## BaCu2O2 (I41/amd)
DD-r2SCANH with spin-orbit coupling results
theoretical bandgap: 3.0 eV

## InSb3S6 (R3m), (11-20) surface
r2SCAN+rVV10 results
surface energy: 0.5 J/m²

## perovskite LaLuO3
Boltzmann equation in the hybrid HSE06 results
wave-like tunneling fraction of κL at 300 K from the Boltzmann transport equation with HSE06: 20.87 %
highest-to-lowest directional ratio of lattice thermal conductivity κl at 300 K obtained by solving the BTE with HSE06: 1.08
lowest principal lattice thermal conductivity (LTC) at 300 K from an HSE06 phonon BTE calculation: 2.25 W m-1 K-1
average fractional linewidth Γ/ω at T = 300 K from the HSE06 phonon BTE: 5.12 %
orientationally averaged κph at T = 300 K from the BTE with HSE06 force constants: 2.33 W m-1 K-1
orientation-averaged phonon thermal conductivity at 300 K for a crystallite size of 20 nm, calculated with the HSE06 hybrid functional: 1.39 W m-1 K-1

## CdZnTeS (R3m)
Boltzmann equation in r2SCAN results
wave-like tunneling fraction of the lattice thermal conductivity at 300 K from the Boltzmann transport equation with r2SCAN: 0.50 %
lattice thermal conductivity anisotropy ratio κ_max/κ_min at 300 K (BTE, r2SCAN): 1.35
lowest directional κL at 300 K (r2SCAN, phonon BTE): 8.34 W m-1 K-1
average phonon broadening relative to mode frequency at 300 K from the BTE with the r2SCAN functional: 1.07 %
Tr(κL)/3 (r2SCAN, T = 300 K): 10.26 W m-1 K-1

## Bi2MgMnO6 (P21/c)
r2SCAN+U results
D_calc: 8.44 g cm⁻³
decomposition energy ΔEd (compound minus competing phases): 18 meV atom⁻¹

## Li3O8Sc5 (R-3m), (02-21) facet
r2SCAN results
surface energy: 1.4 J/m²

## CdPb3Se4 (Pm-3m)
r2SCAN+rVV10 results
D_calc: 7.95 g cm⁻³
atomization energy per atom: 3.30 eV per atom
total DOS at the Fermi energy: 0.071 per eV per atom

## Ca2RuGe2 (C2/m)
r2SCAN results
V/N: 22 Å³ per atom

## C3NZr4 (R-3m)
r2SCAN results
electrical resistivity due to phonon scattering at 300 K along the least resistive direction: 11.76 uOhm cm

## Mg3S4Zn (P-43m)
r2SCAN with independent particles and HSE06's gap, where absorption reaches 1 per μm results
photon energy at α = 1 × 10⁴ cm⁻¹: 4.12 eV

## Nb3Te4 (P63/m)
r2SCAN+rVV10 results
bulk modulus B: 66 GPa
lab value: bulk modulus 70 GPa (synchrotron powder X-ray diffraction in a diamond anvil cell)

## HfO12Sr4Ti3 (I4mm)
HSE06 results
V/N: 12 Å³ per atom

## Ge2STe (R-3m)
r2SCAN results
shear modulus: 46 GPa
E: 110 GPa

## Au4Ca3 (R-3), (4-3-11) facet
r2SCAN+rVV10 results
surface energy: 0.9 J/m²

## stannite Cu2ZnSiTe4 (I-42m)
HSE06 results
maximum phonon frequency ω_max at Γ (HSE06, no NAC): 365 cm-1
maximum IR mode intensity calculated with HSE06: 404 km/mol per formula unit
total IR intensity per unit volume (HSE06): 4.70 km/mol per Å³
relative contribution of the most intense peak to the total infrared intensity at the HSE06 level: 40 %
strongest IR-active phonon frequency from the HSE06 hybrid functional: 337 cm-1

## CrIn3O6 (Ia-3)
r2SCAN+U results
shear modulus: 74 GPa
E: 195 GPa

## Cs2Hf3Se6 (C2/m)
r2SCAN+rVV10 results
D_calc: 6.61 g cm⁻³
decomposition energy ΔEd (compound minus competing phases): 6 meV atom⁻¹
atomization energy per atom: 5.00 eV per atom
total DOS at the Fermi energy: 0.34 per eV per atom

## Mg(IO3)2·H2O (P21/c)
r2SCAN0 results
electronic part of the relative permittivity (εel): 2.76
lowest Γ-point optical vibrational wavenumber: -19 cm-1
wavenumber of the highest vibrational mode at the Brillouin zone center with TO–LO splitting: 3803 cm-1

## CuBS2 (I-42d), bands: hse06, direction: fastest, kelvin: 300, field: 100, length: 50, screening: 0.039
ensemble Monte Carlo (on r2SCAN's valleys corrected by HSE06, with an input set by hand) results
remark: with an input chosen by hand
electron mobility parallel to the electric field (Monte Carlo): 530 cm²/(V s)

## BiInS3 (P21/m), temperature: 600, bands: hse06, carriers: electrons, doping: 19
strained cells' levels (r2SCAN, without spin-orbit coupling) results
deformation potential constant E1 for electrons: 3.0 eV

## Br6PbPd (C2/c)
r2SCAN results
D_calc: 5.39 g cm⁻³
decomposition energy ΔEd (compound minus competing phases): 19 meV atom⁻¹
atomization energy per atom: 2.45 eV per atom

## InPt4Sc3 (Pmma)
r2SCAN results
a* − b*: -13.7

## CaIn2Sb2 (P63/mmc), (10-14) facet
r2SCAN+rVV10 results
surface energy: 0.7 J/m²

## CuLaSi (P63/mmc)
PBEsol results
total magnetic moment per atom: 0.0 μB/atom